Q: What does hybrid DFT (HSE06) give for ordered Cd$_{0.4}$Zn$_{0.6}$S$_{0.4}$Se$_{0.6}$ [R3m, rhombohedral] (+1% biaxial strain in the (11-20) plane)?
A: The computed electronic band gap is 1.64 eV.

Q: What does hybrid DFT (HSE06) give for zinc molybdenum oxide (ZnMoO$_{4}$) [P2$_{1}$/c, monoclinic] (-1.5% biaxial strain in the (001) plane, other dimensions held)?
A: The computed electronic band gap is 5.80 eV.
As measured, ZnMoO4 (P2/c) has an optical gap of 3.17 eV (at an unstated temperature, by optical absorption, on a powder of microcrystals).

Task: estimate the r2SCAN+D3(BJ) result for NbSnS2Se2 [P-6m2] (at 0.5 GPa).
Answer: computed electronic band gap 0.00 eV

Task: estimate the HISS result for ordered MgSnP$_{1.5}$As$_{0.5}$ [C2, monoclinic] (+2.25% biaxial strain in the (001) plane, other dimensions held).
Answer: computed electronic band gap 2.11 eV

Task: estimate the HISS result for calcium copper phosphide (CaCu$_{4}$P$_{2}$) [R$\bar{3}$m, rhombohedral] (-0.5% biaxial strain in the (0001) plane).
Answer: computed electronic band gap 0.00 eV

Task: estimate the hybrid DFT (HSE06) result for ZnNaAsO$_{4}$ [I$\bar{4}$, tetragonal].
Answer: computed electronic band gap 5.04 eV

Task: estimate the mBEEF result for TiSi$_{3}$C$_{4}$ [R3m, rhombohedral].
Answer: computed electronic band gap 1.42 eV

Q: What does hybrid DFT (HSE06) give for CuPSe [Pnma, orthorhombic]?
A: The computed electronic band gap is 0.00 eV.

Q: What does RS-DDH give for zircon-type LuPO4 [I41/amd]?
A: The computed electronic band gap is 9.19 eV.
In the lab, it shows an optical gap of 8.6 eV (host exciton creation energy).

Task: estimate the hybrid DFT (HSE06) result for NaBeAs [P63/mmc].
Answer: computed electronic band gap 1.98 eV

Task: estimate the HSE03 result for chalcopyrite CuBS$_{2}$ (+3% biaxial strain in the (110) plane).
Answer: computed electronic band gap 2.72 eV
Measurements on unstrained CuBS2 (I-42d) find a band gap of 3.61 eV (powder, UV-Vis diffuse reflectance).

Q: What does DD-r2SCANH give for hexagonal Ga$_{2}$S$_{3}$ [P6$_{1}$, hexagonal] (+2% biaxial strain in the (0001) plane)?
A: The computed electronic band gap is 3.51 eV.
When unstrained Ga2S3 (Cc) is measured, the band gap is 2.8 eV.